crystal  symmetry  system  method  remark  result  measured
rhombohedral Sr3Pb4Te7  R3  -  r²SCAN+rVV10  -  hole mass in the heaviest direction 0.68 mₑ; holes' distance to the next band at their edge 0.30 eV; electrons' least distance to the next band, among the states near their edge 0.12 eV; holes' least distance to the next band, among the states near their edge 0.07 eV; complexity factor of the electrons 5.3  -
orthorhombic CaMgAu  Pnma  -  r2SCAN meta-GGA  -  density 6.15 g/cm³; energy above competing phases -47 meV/atom; cohesive energy 3.09 eV/atom; states at Fermi level 0.47 per eV per atom  -
Zr2SnB2  R-3m  -  PBEsol, at 300 K with vibrations  -  volume at 300 K with vibrations by PBEsol 15.01 Å³ per atom  -
cubic cobalt(II) fluoride (CoF2)  Fm-3m  -  HSE06 hybrid DFT  -  largest atomic moment 2.72 μB; magnetisation 0.00 T; lead of parallel spins over the best other order -10 meV per magnetic atom  CoF2 (rutile, P42/mnm): ordered moment 2.57 μB (powder, for Co, neutron diffraction)
orthorhombic Bi2HgSe2Cl4  Pnnm  -  DFT (PBEsol)  without LO-TO splitting  highest zone-center phonon frequency 247 cm-1  -
monoclinic ScCuP2  P21/m  -  phonons alone in r²SCAN, at 300 K  -  mean free path of electrons at 300 K in r2SCAN 10.6 nm  -
monoclinic sodium magnesium phosphate (NaMgPO4)  P21/c  -  r²SCAN+rVV10  without LO-TO splitting  highest zone-center phonon frequency 1168 cm-1  -
triclinic Li2GeSiO5  P1  -  r²SCAN+rVV10  -  density 3.03 g/cm³; energy above competing phases 122 meV/atom; cohesive energy 5.29 eV/atom  -
hexagonal LiPtGe  P63/mmc  -  r2SCAN meta-GGA  -  density 10.30 g/cm³; cohesive energy 4.34 eV/atom; states at Fermi level 0.305 per eV per atom  -
hexagonal scandium carbodiimide (Sc2(CN2)3)  P63/mcm  gap: HSE06, wavelength: 589, thickness: 500  r²SCAN with independent particles and HSE06's gap, at 589 nm  -  refractive index at 589 nm, if that lies below the direct gap 2.12; birefringence at 589 nm, if that lies below the direct gap 0.948  -
monoclinic AgHg3Te3I  Cm  -  HSE06+D3  -  formation energy -0.20 eV/atom  -
ScZr  Pmma  -  r2SCAN meta-GGA  -  volume 23.8 Å³/atom  -
orthorhombic Th2NiAs2Po4  Amm2  -  r²SCAN+rVV10  -  density 9.91 g/cm³; cohesive energy 4.52 eV/atom; states at Fermi level 0.275 per eV per atom  -
orthorhombic Y2Pt2Ge3As  Immm  -  r2SCAN meta-GGA  -  net magnetic moment 0.00 μB/atom  -
trigonal zinc phosphorus triselenide (Zn2P2Se6)  P-31m  -  rev-vdW-DF2  -  net magnetic moment 0.00 μB/atom  -
MgSiF6  Imma  -  r²SCAN+rVV10  -  formation energy -3.53 eV/atom  -